Calculated properties

Crystal & Symmetry & experiment & Method & Remark & Formation energy [eV per atom] \\
\hline
Cd5Se4Te & R3m, rhombohedral & - & PET-OMAD-S (machine-learned potential) & - & -0.5 \\
diplatinum silicide & Fm-3m, cubic & Pt2Si (I4/mmm): formation enthalpy = -213 kJ/mol (298 K) & PBEsol & - & -0.7 \\
LaNbS4 & C2/c, monoclinic & - & HSE06 & - & -1.5 \\
Ag3PSe4 & P-43m, cubic & - & r²SCAN & - & -0.1 \\
aluminum antimonide & P63/mmc, hexagonal & AlSb (F-43m): formation enthalpy = -12.034 kcal/mol (298 K) & RPA@r2SCAN & - & -0.1 \\
In2SSe2 & I41md, tetragonal & - & r2SCAN+D4 & doubtful: it includes the strain energy of another functional's geometry & -0.7 \\
AlB2-type zirconium diboride & P6/mmm, hexagonal & formation enthalpy = -323 kJ/mol (298 K, oxygen bomb calorimetry) & HSE06 & doubtful: it includes the strain energy of another functional's geometry & -1.1 \\
V3Cr7W2 & Immm, orthorhombic & - & LDA & doubtful: it includes the strain energy of another functional's geometry & 0.0 \\
Ag4ZnCuAl2 & Cmmm, orthorhombic & - & r²SCAN & - & 0.0 \\
Rb2PtS2 & Immm, orthorhombic & - & PBEsol & - & -1.0 \\
Ag5In & P-62m & - & PBEsol & - & -0.1 \\
Sr4BiTeSBr & I-4m2, tetragonal & - & rVV10 & - & -1.7 \\